Simulation summary

Calculations on Nowotny–Juza CdLiP with r²SCAN+rVV10 yield a bulk modulus of 61 GPa.
Calculations on LiNbN2 (Pmma) with r²SCAN, harmonic yield a lowest optical phonon at Γ (negative if imaginary) by r2SCAN of -99 cm⁻¹, a highest phonon at Γ without the LO shift by r2SCAN of 693 cm⁻¹, a lowest phonon among the waves that double the cell (negative if imaginary) by r2SCAN of -53 cm⁻¹, a most imaginary phonon (negative, or 0 if there is none) by r2SCAN of -99 cm⁻¹ and a top of the phonon spectrum by r2SCAN of 867 cm⁻¹.
Calculations on Li4GeO5 (P21, #4) with r2SCAN yield an energy of formation of -1.83 eV/atom.
With r2SCAN, we obtain for Cs2Cu2ZrS4 (P42/mcm) a net moment of 0.00 μB/atom.
With r2SCAN, we obtain for Na3BiMg2O6 (C2/m) a volume of 11.5 Å³/atom.
Calculations on GaIn3Br4 (Pmm2, #25) with r²SCAN+rVV10 yield a volume of 30.0 Å³/atom.
Calculations on Ru2SrO6 (P-31m, #162) (transition: Néel) with r²SCAN linear response, Monte Carlo yield a Néel temperature by linear response of 355 K. Experimentally, Ru2SrO6 (P-31m) has a Néel temperature of 565 K (by neutron diffraction and magnetisation, on a powder).
With r²SCAN+U+rVV10, we obtain for MnV3O2(OH)9·H2O (P1) (remark: the magnetic order is undecided) a net moment of 0.33 μB/atom.
Calculations on MnCu3K3F12 (C2/c, #15) with r2SCAN yield an energy of formation of -2.48 eV/atom.
Calculations on HfBaSe3 (Cmcm, #63) with G0W0 with spin-orbit coupling yield a calculated band gap of 1.21 eV.
Calculations on TaRbSe3 (R3m, #160) with mBJ yield a calculated excess of the least direct gap over the band gap in mBJ of 0.15 eV.
Calculations on VCrSiO5 (C2/c, #15) with r²SCAN+U yield a volume of 11.0 Å³/atom.
With r²SCAN+U, we obtain for NiAgCs2F6 (Pmc21, #26) a largest atomic moment of 1.72 μB, a magnetisation of 0.00 T and a lead of parallel spins over the best other order of -98 meV per magnetic atom.
With r²SCAN+D4, we obtain for Hg4O2BrF (Cc, #9) a net moment of 0.00 μB/atom.
With PBEsol+DMFT at 600 K with a fixed double counting, paramagnetic, we obtain for Ti3V3Sn2 (R32) (double counting: fixed, kelvin: 600) a paramagnet's gap by DMFT of 0.0 eV, a mass enhancement by DMFT of 1.7, an electronic heat capacity coefficient γ by DMFT, per formula unit of 65.1 mJ/(mol K²), a paramagnet's largest lasting local moment along one axis by DMFT of 1.0 μB and a largest instantaneous local moment along one axis by DMFT of 2.16 μB.
With rev-vdW-DF2, we obtain for KAsSeS (Cc, #9) an energy of formation of -0.66 eV/atom.
With r2SCAN, we obtain for Li7AlO2(PO4)2 (P21) a calculated band gap of 5.29 eV.
Calculations on FeC2N4H2 (Pnnm, #58) with r²SCAN+rVV10 yield a volume of 10.4 Å³/atom. In the lab, it shows a volume of 10.84 Å³/atom (293 K, diffraction).
With r2SCAN, we obtain for TiRb2H6 (P-6m2, #187) a volume of 19.9 Å³/atom.
Calculations on Mn2C (P-3m1, #164) with r2SCAN yield a density of 6.49 g/cm³, an energy above competing phases of 74 meV/atom, a cohesive energy of 4.69 eV/atom and a states at Fermi level of 0.62 per eV per atom.
With HSE06, we obtain for vacancy-ordered double perovskite HfRb2Cl6 (Fm-3m, #225) a calculated band gap of 5.49 eV.
Calculations on Dy4Se7 (P-4m2, #115) with r2SCAN yield an energy of formation of -1.95 eV/atom.
Calculations on Sn2Ni3Sm (P-62m, #189) with PBE (remark: 4f moments left out) yield a net moment of 0.00 μB/atom.
With r²SCAN+U+rVV10, we obtain for NiKBrCl2 (P4/mmm, #123) a largest atomic moment of 1.61 μB, a magnetisation of 0.00 T and a lead of parallel spins over the best other order of -154 meV per magnetic atom.